Computed values

3C-SiC by r²SCAN → mean atomic volume 10.3 Å3/atom; vs experiment: volume 10.35 Å³/atom (diffraction)
Ga2SnTe (#122) by HSE06 → calculated direct band gap 0.57 eV, bandgap calculated with spin–orbit coupling (SOC) 0.37 eV, calculated density 5.327 g/cm^3, E_hull (compound itself excluded from the hull) 33 meV per atom
hexagonal Mn3Sn (P63/mmc) by r²SCAN → heat of formation -0.04 eV atom⁻¹
SrMgF4 (#15) by HSE06 → calculated electronic band gap 8.86 eV
NiAs-type NbS (#194) by r²SCAN → calculated density 6.65 g/cm^3, E_hull (compound itself excluded from the hull) 79 meV per atom, atomization energy per atom 5.77 eV atom⁻¹, Fermi-level density of states 0.68 per eV per atom
GaOF (Pnma) by r²SCAN → magnetic moment per atom 0.00 μB/atom
Sc2Ti2O7 (#227) by r²SCAN → magnetic moment per atom 0.00 μB/atom
As2Te2Se (R-3m) by r²SCAN → modulus of elasticity in shear 16 GPa, Young's modulus 40 GPa
Mg3TeSe2 (#9) by HSE06 → calculated direct band gap 3.26 eV
KBe4P3 (#123) by HSE06, on LAK's cells → dE_g/d(ln V) (HSE06) 1.87 eV, pressure derivative of the HSE06 energy gap -32.6 meV per GPa
HfNbSn (I4/mmm) by r²SCAN → calculated density 10.34 g/cm^3, E_hull (compound itself excluded from the hull) -2 meV per atom, atomization energy per atom 5.70 eV atom⁻¹, Fermi-level density of states 0.42 per eV per atom
DyAgSn (#186) by r²SCAN → mean atomic volume 23.6 Å3/atom
Sr2OsH6 (Fm-3m) by AFQMC on cohesion (against r2SCAN) → cohesive energy correction ΔE_coh from AFQMC 0.02 eV atom⁻¹
Sm4InSe2 (#63) by r2SCAN+rVV10 → calculated density 7.25 g/cm^3, E_hull (compound itself excluded from the hull) 18 meV per atom, Fermi-level density of states 0.66 per eV per atom
RbTe4 (#14) by r2SCAN+rVV10 → heat of formation -0.43 eV atom⁻¹
Cs2WS4 (Pnma) by HSE06 → calculated electronic band gap 3.00 eV